compound  symmetry  experimental value  method  average volume per atom [Å3/atom]
As24 Cd7 Mg5 Sn12  C2  -  r2SCANh  28
As2 Ca6 Cd2 S5  R$\bar{3}$m  -  r2SCAN  24
hexagonal-diamond Ge  P63/mmc  Ge (Fd-3m): volume = 22.63 Å³/atom (diffraction)  r2SCAN  23
USc6C6  R-3  -  r2SCAN  15
Ca6N2Te3  R-3c  -  r2SCAN+rVV10  25
Hf2 N8 Ta4 Zr1  P2/m  -  PBEsol  11
Hg2 Ir1 Te36 Zn33  Pmm2  -  r2SCAN  29
Hg1 O1 S1  R3  -  r2SCAN+rVV10  20
In1 O5 Sr4  I4  -  r2SCAN  17
Zr2Re7N14  C2221  -  r2SCAN  12
Al3 Mo1  Immm  Al3 Mo1 (Cm): volume = 15.11 Å³/atom (diffraction)  r2SCAN  15
Al3 In1 O6  R3  -  r2SCANh  9